First-principles data

compound	symmetry	case	method	result	observed
TaZrCN	P3m1	-1.2% uniaxial strain along [1-100]	PET-OMat-S (machine-learned potential)	cell volume per atom 12 A^3/atom	-
Al3AsP2	P3m1	-	PBE+D3	calculated min. direct gap 2.367 eV	-
6H-silicon carbide	-	-	non-SCC DFTB (tight binding)	cell volume per atom 11 A^3/atom	volume = 10.36 Å³/atom (6-layer polytype, diffraction)
PbSn2SSe2	P-3m1	-2.4% biaxial strain in the (11-20) plane	PET-OMat-S (machine-learned potential)	lowest optical-branch frequency at the BZ center (negative for an imaginary mode) -36.05 cm-1	-